When GeK2MgTe4 (space group I-42m, no. 121) is calculated with WC, the cell volume per atom is 31.8 Å^3/atom.
When AlNi3YZn (space group P2/m, no. 10) (on the lattice of CaNi3ZnAl) is calculated with DFT (PBEsol), the λ is 0.292 and the electron mean free path (EMFP) at 300 K is 7.817 nm.
When GaTi2 (space group Immm, no. 71) is calculated with r2SCAN meta-GGA, the lattice parameter a is 2.997 Å, the lattice constant b is 3.596 Å, the unit-cell edge length c is 8.947 Å, the crystallographic density D_x is 5.699 g/cm³ and the average nearest-neighbor distance ⟨d_NN⟩ is 2.757 Å.
We ran SevenNet-l3i5 (machine-learned potential) on CaMgSe2 (space group R-3m) and found that its cell volume per atom is 23.7 Å^3/atom.
When Sc2Ni2Si (space group Immm) (-1.5% biaxial strain in the (001) plane) is calculated with HSE12s, the density of states within about 0.2 eV of the Fermi energy is 0.521 states/eV per atom, the strain energy per atom is 5.766 meV/atom and the ⟨σ_∥⟩ (tension positive) is -3.854 GPa.
We ran TM on In6Sb2SeS3 (space group Amm2) (remark: doubtful: it includes the strain energy of another functional's geometry) and found that its In3SbSe2–In3SbS2 mixing energy (I4/mmm endmembers as reference) is 1.231 meV/atom.
We ran DFT (PBEsol) on GaAlInB2N5 (space group Cm) (-2.4% biaxial strain in the (001) plane) and found that its ε(0) is 12.2.
We ran PET-OMAD-S (machine-learned potential) on N2Sc3 (space group P-3m1, no. 164) and found that its cell volume per atom is 13.7 Å^3/atom.
We ran DFT (PBEsol) on CCo3Zn (space group Pm-3m, no. 221) and found that its magnetic moment per atom is 0.20 μB per atom.
We ran SevenNet-0 (machine-learned potential) on ordered Hf0.5Ti0.5Al (space group P4/mmm, no. 123) and found that its arithmetic mean of the Voigt and Reuss shear moduli is 31.65 GPa, its VRH-averaged elastic modulus E is 86.90 GPa, its single-crystal elastic constant C11 is 134.2 GPa, its single-crystal elastic constant C12 is 97.72 GPa, its single-crystal elastic constant C13 is 103.4 GPa and its single-crystal elastic constant C33 is 152.1 GPa.
When AlCu2Sr (space group P63/mmc, no. 194) is calculated with DFT (PBEsol), the cell volume per atom is 20.7 Å^3/atom.
We ran r²SCAN+rVV10 on H2HfTe (space group R-3m, no. 166) and found that its cell volume per atom is 14.6 Å^3/atom.
We ran DFT (PBEsol) on B3AlN4 (space group Cm) (remark: without LO-TO splitting) and found that its top zone-centre optical mode is 1030 cm⁻¹.
We ran DFT (PBEsol) on In2SeSn (space group I-42d, no. 122) and found that its arithmetic mean of the Voigt and Reuss shear moduli is 15.64 GPa, its VRH-averaged elastic modulus E is 41.46 GPa, its single-crystal elastic constant C11 is 51.05 GPa, its single-crystal elastic constant C12 is 34.18 GPa, its single-crystal elastic constant C13 is 32.70 GPa and its single-crystal elastic constant C33 is 54.83 GPa.
When As4Cs3H4Rb (space group P1, no. 1) (at 2 GPa) is calculated with r2SCAN meta-GGA (remark: without LO-TO splitting), the top zone-centre optical mode is 2028 cm⁻¹.
Measurements on ZnS (P63mc) find a volume of 19.78 Å³/atom (16-layer polytype, diffraction). When ZnS (space group P63mc) is calculated with HSE06 hybrid DFT, the cell volume per atom is 20.0 Å^3/atom.
We ran SOGGA on MoV3 (space group C2/m, no. 12) and found that its computed E_g is 0.00 eV.
We ran GFN1-xTB (tight binding) on SnSi5C6 (space group P3m1) and found that its cell volume per atom is 11.6 Å^3/atom.
We ran r2SCAN meta-GGA on AlBP2 (space group Pmn21) (+0.75% uniaxial strain along [100]) and found that its wavenumber of the lowest-lying optical phonon at the Brillouin zone centre (negative if imaginary) is 112.4 cm⁻¹, its average lattice thermal conductivity at 300 K is 66.01 W m⁻¹ K⁻¹ and its lattice thermal conductivity (κ_xx + κ_yy + κ_zz)/3 at 300 K with one isotope per element is 66.85 W m⁻¹ K⁻¹.
We ran MN12-SX on Bi2Ca2SSr2 (space group I4/mmm, no. 139) and found that its computed E_g is 1.57 eV.
When Li2Ba2BiAs (space group P-6m2) is calculated with DFT (PBEsol) (remark: doubtful: two programs disagree under PBEsol), the average lattice thermal conductivity at 300 K is 1.340 W m⁻¹ K⁻¹, the lattice contribution to the thermal conductivity normal to the c axis at 300 K is 1.474 W m⁻¹ K⁻¹ and the lattice thermal conductivity (κ_xx + κ_yy + κ_zz)/3 at 300 K with one isotope per element is 1.358 W m⁻¹ K⁻¹.
We ran r2SCAN meta-GGA on BaMgRh2N2 (space group P4/mmm) (on the lattice of CaMgRh2N2) and found that its computed E_g is 0.00 eV.
Experimentally, SnZrF6 (P2/c) has a volume of 13.83 Å³/atom (295 K, diffraction). We ran PET-OMAD-S (machine-learned potential) on SnZrF6 (space group R-3) and found that its cell volume per atom is 21.2 Å^3/atom.
We ran EAM (force field) on PdZr (space group P4/nmm, no. 129) (remark: doubtful: it relaxed to a cell whose proportions differ from the given one's by over 8%) and found that its wavenumber of the lowest-lying optical phonon at the Brillouin zone centre (negative if imaginary) is 120.5 cm⁻¹.